Simulation summary

Task: estimate the rev-vdW-DF2 result for ZrSiP2I2 (space group Pm) (0.5 GPa).
Answer: cell volume per atom 28 Å³ per atom

Q: What does PBE+D3(BJ) give for HfVSe4 (space group P2/m) (+0.75% biaxial strain in the (100) plane)?
A: The largest Hf–ligand distance in the first coordination shell is 2.641 Å and the ε⊥ (normal to the (100) plane) is -0.438 %.

Task: estimate the PET-MAD-S 1.6 (machine-learned potential) result for BaCaW2O8 (space group I-4).
Answer: compression modulus 74 GPa

Task: estimate the PBE+rVV10L result for Ta4C3Si (space group P63/mmc).
Answer: density of electronic states g(E) within roughly 0.4 eV on either side of the Fermi level 0.363 states/eV per atom

Task: estimate the LAK result for HfTa3 (space group Cmmm).
Answer: density of electronic states g(E) within roughly 0.2 eV on either side of the Fermi level 1.326 states/eV per atom

Task: estimate the r2SCAN result for Sc2PI (space group Fmmm) (3 GPa).
Answer: cell volume per atom 22 Å³ per atom

Task: estimate the CHGNet 0.3.0 (machine-learned potential) result for NbC (space group P6_3/mmc).
Answer: cell volume per atom 13 Å³ per atom
As measured, NbC (Fm-3m) has a volume of 11.16 Å³/atom (diffraction).

Q: What does rigid-ion Morse (force field) give for CaSrSn2O6 (space group P4/mmm) (8 GPa)?
A: The cell volume per atom is 13 Å³ per atom.